Computed values

Co1 Ge2 Mn1 Y1 (I-4m2)
functional: DFT-PBEsol
cell volume per atom: 15.8 Å³/atom

P4 Pd4 Zr3 (I-42m)
functional: PET-MAD-S 1.6 (machine-learned potential)
cell volume per atom: 17.4 Å³/atom

As7 In1 O12 (P1)
functional: TASK
remark: doubtful
electron band mass: 1.69 m0

UCu2Si2 (I4/mmm)
functional: PBEsol+SOC
mean density of states in a window of roughly ±0.2 eV centred on E<sub>F</sub>: 1.404 states/eV per atom
maximum local spin moment: 1.712 Bohr magnetons
largest orbital moment magnitude on any atom: 2.115 Bohr magnetons
lab value: ordered moment = 2 μB (for U, neutron powder diffraction)

rhombohedral BiFeO<sub>3</sub>, under biaxial strain of -2% in the (11-20) plane
functional: HISS
calculated minimum vertical band gap: 4.119 eV
maximum local spin moment: 4.137 Bohr magnetons
lab value: BiFeO3 (R3c): ordered moment = 3.9 μB (for Fe, give or take 0.2, including the spin that spreads onto neighbouring oxygen, at 5 K, by inelastic neutron scattering, on a single crystal)

NaRhS2 (R-3m)
functional: DFT-PBEsol
stiffness matrix element C13: 44.24 GPa
stiffness matrix element C33: 78.98 GPa
stiffness matrix element C44: 28.92 GPa
polycrystalline Poisson's ratio ν (Hill average): 0.286
polycrystalline longitudinal sound velocity: 5.146 km s⁻¹
polycrystalline shear wave velocity: 2.819 km s⁻¹

Mn2 Ni3 (I4/mmm)
functional: MACE-MPA-0 (machine-learned potential)
remark: not the ground state; doubtful: it relaxed to a cell whose proportions differ from the given one's by over 8%
lowest Γ-point phonon frequency excluding acoustic modes (imaginary reported as negative): 147.7 cm-1

wurtz-stannite MgCu<sub>2</sub>SiSe<sub>4</sub>
functional: DFT-r2SCAN
lattice constant a: 7.949 Å
unit-cell parameter b: 6.783 Å
lattice constant c: 6.514 Å
mass per unit volume: 4.685 g cm⁻³
mean nearest-neighbor separation: 2.356 Å
distance from silicon to the closest atom in its first coordination shell: 2.294 Å
lab value: a = 7.953, b = 6.797, c = 6.507 Å (293 K, diffraction, on the paper's own axes), density = 4.676 g/cm³ (orthorhombic, single crystal, calculated from X-ray cell)

In1 Pt6 Sb1 (P4/mmm)
functional: SCAN+rVV10
mean density of states in a window of roughly ±0.2 eV centred on E<sub>F</sub>: 0.372 states/eV per atom

Nb1 Pt3 (I4/mmm)
functional: DFT-PBEsol
mean density of states in a window of roughly ±0.2 eV centred on E<sub>F</sub>: 0.517 states/eV per atom
average Fermi velocity: 4.665 10⁵ m/s

fergusonite LuNbO4 (C2/c), +1% uniaxial strain along [010]
functional: DFT-PBEsol
cell volume per atom: 11.8 Å³/atom

O3 Sn1 Zr1 (P4mm)
functional: rSCAN
electron band mass: 0.34 m0

RuFeP4 (P2/m), +2% biaxial strain in the (001) plane
functional: r2SCAN+rVV10
electron band mass: 1.15 m0

Hf1 N2 W1 (P-6), under biaxial strain of +0.8% in the (10-10) plane
functional: DFT-r2SCAN
lattice constant c: 5.873 Å
mass per unit volume: 13.94 g cm⁻³
mean nearest-neighbor separation: 2.093 Å
distance from hafnium to the closest atom in its first coordination shell: 2.098 Å
maximum first-shell bond length around hafnium: 2.227 Å
lattice strain Δd/d<sub>0</sub> of the (10-10) planes: -0.570 %

Cu2 Ge3 Rh1 Sc3 (Amm2)
functional: SevenNet-l3i5 (machine-learned potential)
G<sub>H</sub>: 41.34 GPa
Young's modulus E in the Hill approximation: 110.9 GPa
polycrystalline Poisson's ratio ν (Hill average): 0.341
polycrystalline longitudinal sound velocity: 5.141 km s⁻¹
polycrystalline shear wave velocity: 2.524 km s⁻¹
θ<sub>D</sub> from the mean sound velocity: 331.0 K

Fe2 Si1 Zn1 (P4/mmm)
functional: DFT-PBEsol
lowest Γ-point phonon frequency excluding acoustic modes (imaginary reported as negative): 201.9 cm-1

Ga3 Mg1 Ni4 (R-3m)
functional: MACE-MPA-0 (machine-learned potential)
stiffness matrix element C44: 34.34 GPa
polycrystalline Poisson's ratio ν (Hill average): 0.362
polycrystalline longitudinal sound velocity: 4.982 km s⁻¹
polycrystalline shear wave velocity: 2.314 km s⁻¹
θ<sub>D</sub> from the mean sound velocity: 332.3 K

N5 Ta2 V3 (P-6m2)
functional: RPA@r2SCAN
remark: doubtful: it includes the strain energy of another functional's geometry
formation energy per atom: -1.16 eV atom⁻¹

W4AgRhAl6 (P-3m1)
functional: PET-OMat-S (machine-learned potential)
stiffness matrix element C44: 50.14 GPa
polycrystalline Poisson's ratio ν (Hill average): 0.344
polycrystalline longitudinal sound velocity: 5.004 km s⁻¹
polycrystalline shear wave velocity: 2.438 km s⁻¹
θ<sub>D</sub> from the mean sound velocity: 330.7 K

P1 W1 (I4<sub>1</sub>md)
functional: RPA@r2SCAN
energy relative to the Pnma phase: 12.58 meV per atom

U2 Zr1 (P6/mmm)
functional: PBEsol+SOC
mean density of states in a window of roughly ±0.2 eV centred on E<sub>F</sub>: 2.077 states/eV per atom

ZrHfSnTe6 (P3m1)
functional: DFT (LDA)
cell volume per atom: 28.5 Å³/atom

H2 Li1 Na1 S2 (Pm)
functional: PBE0
calculated E<sub>gap</sub>: 5.29 eV

Ba2MgF6 (I4/mmm)
functional: r2SCAN+D3(BJ)
remark: doubtful: it includes the strain energy of another functional's geometry
formation energy per atom: -4.08 eV atom⁻¹